At the GGA-PBEsol level, ScAg2Si2 [I4/mmm] shows an elastic stiffness constant C33 of 194.3 GPa, an elastic stiffness constant C44 of 47.46 GPa, a Poisson's ratio νH in the Hill approximation of 0.340, a longitudinal acoustic velocity (polycrystalline average) of 5.272 km s⁻¹, a polycrystalline shear wave velocity of 2.596 km s⁻¹ and a ΘD (elastic) of 337.6 K.
According to GGA-PBEsol, Sn3NO4F3 [R3, rhombohedral] has an elastic stiffness constant C33 of 36.16 GPa, an elastic stiffness constant C44 of 2.37 GPa, a Poisson's ratio νH in the Hill approximation of 0.351, a longitudinal acoustic velocity (polycrystalline average) of 2.088 km s⁻¹, a polycrystalline shear wave velocity of 1.002 km s⁻¹ and a ΘD (elastic) of 129.5 K.
At the GGA-PBEsol level, YMo2Si2C [P4/mmm, tetragonal] shows an elastic stiffness constant C33 of 304.4 GPa, an elastic stiffness constant C44 of 68.81 GPa, a Drude ħω_p (rms average over x, y and z) of 3.911 eV, an intraband plasma frequency ωp (E ∥ ab) of 3.965 eV, a bare c-axis plasma frequency ωp,c of 3.802 eV and a product of resistivity and electron mean free path, averaged over directions of 14.49 10⁻¹⁶ Ω m².
According to HSE, PdNiSn4 [P4/mmm, tetragonal] has an elastic stiffness constant C33 of 139.0 GPa, an elastic stiffness constant C44 of 25.12 GPa, a Poisson's ratio νH in the Hill approximation of 0.350, a longitudinal acoustic velocity (polycrystalline average) of 4.015 km s⁻¹, a polycrystalline shear wave velocity of 1.926 km s⁻¹ and a ΘD (elastic) of 232.8 K.
According to GGA-PBEsol, MgMoN2 [P63/mmc] (at 6 GPa) has an elastic stiffness constant C33 of 571.7 GPa, an elastic stiffness constant C44 of 197.9 GPa, a Poisson's ratio νH in the Hill approximation of 0.205, a longitudinal acoustic velocity (polycrystalline average) of 9.321 km s⁻¹, a polycrystalline shear wave velocity of 5.675 km s⁻¹ and a ΘD (elastic) of 885.8 K.
At the GGA-PBEsol level, In4C3 [R-3m, rhombohedral] shows an elastic stiffness constant C33 of 166.8 GPa, an elastic stiffness constant C44 of 53.51 GPa, a Poisson's ratio νH in the Hill approximation of 0.278, a longitudinal acoustic velocity (polycrystalline average) of 5.082 km s⁻¹, a polycrystalline shear wave velocity of 2.820 km s⁻¹ and a ΘD (elastic) of 365.8 K.
At the HSE level, TaCuGeSi [P4/nmm, tetragonal] shows an elastic stiffness constant C33 of 252.5 GPa, an elastic stiffness constant C44 of 100.8 GPa, a Poisson's ratio νH in the Hill approximation of 0.261, a longitudinal acoustic velocity (polycrystalline average) of 5.478 km s⁻¹, a polycrystalline shear wave velocity of 3.117 km s⁻¹ and a ΘD (elastic) of 422.9 K.
At the GGA-PBEsol level, Hf3NbCN3 [P3m1, trigonal] shows an elastic stiffness constant C33 of 574.7 GPa, an elastic stiffness constant C44 of 126.9 GPa, a Poisson's ratio νH in the Hill approximation of 0.252, a longitudinal acoustic velocity (polycrystalline average) of 6.331 km s⁻¹, a polycrystalline shear wave velocity of 3.644 km s⁻¹ and a ΘD (elastic) of 535.9 K.
At the vdW-DF-cx level, SrMg2F6 [P-31m, trigonal] shows an elastic stiffness constant C33 of 88.31 GPa, an elastic stiffness constant C44 of 43.16 GPa, a Poisson's ratio νH in the Hill approximation of 0.305, a longitudinal acoustic velocity (polycrystalline average) of 5.803 km s⁻¹, a polycrystalline shear wave velocity of 3.071 km s⁻¹ and a ΘD (elastic) of 424.8 K.
At the GGA-PBEsol level, FrLiCuPo2 [I-4m2, tetragonal] shows an elastic stiffness constant C33 of 31.22 GPa, an elastic stiffness constant C44 of 17.66 GPa, a Poisson's ratio νH in the Hill approximation of 0.315, a longitudinal acoustic velocity (polycrystalline average) of 2.192 km s⁻¹, a polycrystalline shear wave velocity of 1.139 km s⁻¹ and a ΘD (elastic) of 120.8 K.
According to GGA-PBEsol, BaMgPt2Si [I-4m2, tetragonal] has an elastic stiffness constant C33 of 117.9 GPa, an elastic stiffness constant C44 of 35.23 GPa, a Drude ħω_p (rms average over x, y and z) of 4.639 eV, an intraband plasma frequency ωp (E ∥ ab) of 5.143 eV, a bare c-axis plasma frequency ωp,c of 3.416 eV and a product of resistivity and electron mean free path, averaged over directions of 13.14 10⁻¹⁶ Ω m².
According to GGA-PBEsol, TiV3In2C2 [P3m1, trigonal] has an elastic stiffness constant C33 of 283.4 GPa, an elastic stiffness constant C44 of 111.5 GPa, a Poisson's ratio νH in the Hill approximation of 0.232, a longitudinal acoustic velocity (polycrystalline average) of 6.526 km s⁻¹, a polycrystalline shear wave velocity of 3.854 km s⁻¹ and a ΘD (elastic) of 536.2 K.
At the GGA-PBEsol level, TiZrSnC [P63mc, hexagonal] shows an elastic stiffness constant C33 of 262.4 GPa, an elastic stiffness constant C44 of 100.9 GPa, a Poisson's ratio νH in the Hill approximation of 0.229, a longitudinal acoustic velocity (polycrystalline average) of 6.197 km s⁻¹, a polycrystalline shear wave velocity of 3.676 km s⁻¹ and a ΘD (elastic) of 480.2 K.
At the HSE level, Sc3Pt2In [P4/mmm] shows an elastic stiffness constant C33 of 112.0 GPa, an elastic stiffness constant C44 of 61.24 GPa, a Poisson's ratio νH in the Hill approximation of 0.307, a longitudinal acoustic velocity (polycrystalline average) of 4.248 km s⁻¹, a polycrystalline shear wave velocity of 2.242 km s⁻¹ and a ΘD (elastic) of 277.6 K.
At the r²SCAN level, Sr2CuO2Br [R-3m, rhombohedral] shows an elastic stiffness constant C33 of 79.98 GPa, an elastic stiffness constant C44 of 17.03 GPa, a Poisson's ratio νH in the Hill approximation of 0.332, a longitudinal acoustic velocity (polycrystalline average) of 4.275 km s⁻¹, a polycrystalline shear wave velocity of 2.142 km s⁻¹ and a ΘD (elastic) of 253.8 K.
At the GGA-PBEsol level, Zr5Nb3 [P4/mmm, tetragonal] shows an elastic stiffness constant C33 of 137.5 GPa, an elastic stiffness constant C44 of 19.99 GPa, a Poisson's ratio νH in the Hill approximation of 0.415, a longitudinal acoustic velocity (polycrystalline average) of 4.312 km s⁻¹, a polycrystalline shear wave velocity of 1.640 km s⁻¹ and a ΘD (elastic) of 203.6 K.
According to GGA-PBEsol, AgBiW2O8 [I-4, tetragonal] has an elastic stiffness constant C33 of 117.0 GPa, an elastic stiffness constant C44 of 16.77 GPa, a Poisson's ratio νH in the Hill approximation of 0.384, a longitudinal acoustic velocity (polycrystalline average) of 3.727 km s⁻¹, a polycrystalline shear wave velocity of 1.620 km s⁻¹ and a ΘD (elastic) of 230.2 K.
According to GGA-PBEsol, BaLaNiO4 [I4mm] has an elastic stiffness constant C33 of 248.9 GPa, an elastic stiffness constant C44 of 57.28 GPa, a Poisson's ratio νH in the Hill approximation of 0.309, a longitudinal acoustic velocity (polycrystalline average) of 5.710 km s⁻¹, a polycrystalline shear wave velocity of 2.999 km s⁻¹ and a ΘD (elastic) of 420.8 K. In experiments on BaLaNiO4 (tetragonal K2NiF4 type, I4/mmm), the Debye temperature is 327 K (ceramic, calorimetric, low-temperature specific heat below 16 K).
At the GGA-PBEsol level, HfV3Si2C2 [P3m1, trigonal] shows an elastic stiffness constant C33 of 334.3 GPa, an elastic stiffness constant C44 of 185.8 GPa, a Poisson's ratio νH in the Hill approximation of 0.266, a longitudinal acoustic velocity (polycrystalline average) of 7.056 km s⁻¹, a polycrystalline shear wave velocity of 3.984 km s⁻¹ and a ΘD (elastic) of 576.3 K.
At the HSE12s level, CaLa2AlO [P4/mmm, tetragonal] shows an elastic stiffness constant C33 of 102.5 GPa, an elastic stiffness constant C44 of 51.73 GPa, a Poisson's ratio νH in the Hill approximation of 0.232, a longitudinal acoustic velocity (polycrystalline average) of 5.051 km s⁻¹, a polycrystalline shear wave velocity of 2.986 km s⁻¹ and a ΘD (elastic) of 338.7 K.
At the GGA-PBEsol level, InGa2B2Sb5 [R3m, rhombohedral] shows an elastic stiffness constant C33 of 135.0 GPa, an elastic stiffness constant C44 of 29.68 GPa, a Poisson's ratio νH in the Hill approximation of 0.271, an estimated Vickers hardness (empirical correlation) of 4.869 GPa, a longitudinal acoustic velocity (polycrystalline average) of 4.189 km s⁻¹ and a polycrystalline shear wave velocity of 2.348 km s⁻¹.
According to HSE, AuAl3P4 [P3m1, trigonal] has an elastic stiffness constant C33 of 171.0 GPa, an elastic stiffness constant C44 of 21.41 GPa, a Poisson's ratio νH in the Hill approximation of 0.340, a longitudinal acoustic velocity (polycrystalline average) of 5.738 km s⁻¹, a polycrystalline shear wave velocity of 2.828 km s⁻¹ and a ΘD (elastic) of 344.6 K.
According to GGA-PBEsol, HfMoC [P31m] has an elastic stiffness constant C33 of 422.7 GPa, an elastic stiffness constant C44 of 128.3 GPa, a Poisson's ratio νH in the Hill approximation of 0.274, a longitudinal acoustic velocity (polycrystalline average) of 6.009 km s⁻¹, a polycrystalline shear wave velocity of 3.351 km s⁻¹ and a ΘD (elastic) of 463.9 K.
At the GGA-PBEsol level, Ca2Rh3Pd [R-3m, rhombohedral] shows an elastic stiffness constant C33 of 225.2 GPa, an elastic stiffness constant C44 of 60.31 GPa, a Poisson's ratio νH in the Hill approximation of 0.310, a longitudinal acoustic velocity (polycrystalline average) of 5.188 km s⁻¹, a polycrystalline shear wave velocity of 2.720 km s⁻¹ and a ΘD (elastic) of 349.2 K.